Mn$_{2}$W$_{7}$ in P$\bar{3}$m1, trigonal by PBEsol+SOC → net spin moment 0.31 μB per atom
Tl$_{3}$PoF in Pm$\bar{3}$m, cubic by r2SCAN meta-GGA → E$_{f}$ -0.90 eV/atom
Ni$_{3}$Ga in I4/mmm, tetragonal by r2SCAN+rVV10 → avg. Fermi velocity v$_{F}$ 1.821 10⁵ m/s
VAu in P4/mmm, tetragonal, +1.5% uniaxial strain parallel to [001] by OFR2 → D(E) averaged from about 0.2 eV below to about 0.2 eV above E$_{F}$ 1.160 states/eV per atom, avg. Fermi velocity v$_{F}$ 3.542 10⁵ m/s, energy relative to the unstrained structure 0.724 meV/atom, stress along the uniaxial loading direction (positive for tension) 1.760 GPa
Mg4MnCd3S4Te4 in Cm by DFT (PBEsol) (remark: doubtful: the result may have an error that comes from the set-up or the analysis) → m$_{e}$* 0.23 mₑ
Ag2CdSiS2Se2 in C2, -1.6% biaxial strain in the (001) plane by mBJ → hole conductivity effective mass (directional harmonic mean) 1.223 mₑ
SmZn$_{5}$ in P6/mmm, hexagonal by BEEF-vdW → D(E) averaged from about 0.2 eV below to about 0.2 eV above E$_{F}$ 1.506 states/eV per atom, spin polarisation of the electronic states near the Fermi level 76.31 %, largest local magnetic moment (spin contribution) 5.482 μ_B
CsRb$_{2}$AsO$_{4}$ in I$\bar{4}$2m, tetragonal by HSE06 hybrid DFT → computed band-gap energy 4.91 eV
SnPt$_{2}$S$_{4}$Se$_{2}$ in P3m1, trigonal by rev-vdW-DF2 (remark: doubtful: the gap is so narrow that the bands may be inverted) → m$_{e}$* 0.50 mₑ
PtSn$_{4}$ in Ccce, orthorhombic, -0.5% uniaxial strain parallel to [100] by r2SCAN meta-GGA (remark: doubtful: the k-mesh, or the interpolation on it, may be too coarse) → a 6.429 Å, lattice parameter b 11.48 Å, lattice constant c 6.466 Å [lab value: PtSn4 (orthorhombic PtSn4, Ccce): a = 6.418, b = 11.366, c = 6.384 Å (Ccce setting, diffraction refinement, on the paper's own axes)]
CaZn$_{2}$O$_{3}$ in Immm, orthorhombic by DFT (PBEsol) → computed band-gap energy 1.22 eV
ordered Cd$_{0.8}$Hg$_{0.2}$Se in I4/mmm, tetragonal by r2SCAN meta-GGA → theoretical density 7.475 g cm⁻³, average distance from each atom to its closest neighbor 2.836 Å, a 4.015 Å, lattice constant c 28.81 Å, average Cd-site bond length (6 nearest neighbors) 2.848 Å
ZrCoZn5 in P4/mmm, -1.6% biaxial strain in the (001) plane by r2SCAN meta-GGA → average volume per atom 15.5 Å3/atom
YCoIn in C2/m, monoclinic by r2SCAN meta-GGA → bulk modulus B 81 GPa
ordered Ba$_{0.5}$Sr$_{0.5}$CoO$_{3}$ in P4/mmm, tetragonal, P4/mmm starting geometry by revTPSS (remark: doubtful: it includes the strain energy of another functional's geometry) → E$_{f}$ -1.70 eV/atom
Co$_{8}$Pt in I4/mmm, tetragonal, -0.5% uniaxial strain parallel to [110] by DFT (PBEsol) → average lateral strain 0.187 %
Ga$_{6}$P$_{2}$AsSb$_{3}$ in P3m1, trigonal, (0001) in-plane biaxial strain of +1% by DFT-LDA → average volume per atom 24.5 Å3/atom
Zr$_{3}$Mn$_{2}$Pd in P4/mmm, tetragonal by MACE-MPA-0 (machine-learned potential) → E$_{f}$ -0.30 eV/atom
α-quartz SiO$_{2}$, shear strain of +3% between the [0001] and [11$\bar{2}$0] directions by MVS (remark: doubtful) → hole conductivity effective mass (directional harmonic mean) 2.869 mₑ
W$_{2}$IrRh$_{3}$Al$_{2}$ in Fmm2, orthorhombic by DFT (PBEsol) → D(E) averaged from about 0.4 eV below to about 0.4 eV above E$_{F}$ 0.347 states/eV per atom
Ca4Pd3Zn in Pmm2 by DFT-LDA → D(E) averaged from about 0.2 eV below to about 0.2 eV above E$_{F}$ 0.487 states/eV per atom
NaIn$_{4}$I$_{5}$ in R$\bar{3}$m, rhombohedral, +3.6% biaxial (0001) strain at constant perpendicular cell length by DFT (PBEsol) → energy relative to the unstrained structure 10.40 meV/atom, ⟨σ$_{∥}$⟩ (tension positive) 1.119 GPa
MoWCo$_{3}$ in Cc, monoclinic by DFT (PBEsol) → average volume per atom 12.1 Å3/atom
V$_{2}$WO$_{8}$ in Cmm2, orthorhombic, (001) in-plane biaxial strain of +1% by MACE-MPA-0 (machine-learned potential) → energy relative to the unstrained structure 2.959 meV/atom, ⟨σ$_{∥}$⟩ (tension positive) 3.553 GPa
Cs$_{2}$TeCl$_{2}$Br$_{4}$ in I4/mmm, tetragonal by LC-ωPBE → computed minimum direct band gap 7.460 eV
Sn4SSe6Te in P3m1 by r2SCAN+SOC → D(E) averaged from about 0.4 eV below to about 0.4 eV above E$_{F}$ 0.133 states/eV per atom
ZnBi$_{2}$ in P$\bar{3}$m1, trigonal, shear strain of +5.4% between the [1$\bar{1}$00] and [0001] directions by r2SCAN meta-GGA → average distance from each atom to its closest neighbor 2.789 Å, distance from bismuth to the closest atom in its first coordination shell 2.789 Å, maximum first-shell bond length around bismuth 3.120 Å
21R-SiC, under an applied pressure of 6 GPa by DFT (PBEsol) → average volume per atom 10.1 Å3/atom [lab value: SiC (P3m1) at ambient pressure: volume 10.33 Å³/atom (diffraction)]
Ce2O3 in P-3m1, -4.5% biaxial strain in the (11-20) plane, other dimensions held by DFT (PBEsol) → computed band-gap energy 0.00 eV [lab value: unstrained Ce2O3 (P-3m1): band gap 2.4 eV (optical measurement)]
FeGe$_{2}$ in I4/mcm, tetragonal, +2% uniaxial strain parallel to [100] by r2SCAN meta-GGA → average volume per atom 14.6 Å3/atom
SrAuAl$_{2}$Ge in I4mm, tetragonal by DFT (PBEsol) → E$_{f}$ -0.61 eV/atom
Mg8Pd2Ag4SnSi in C2/m, at 6 GPa by DFT (PBEsol) → average volume per atom 16.5 Å3/atom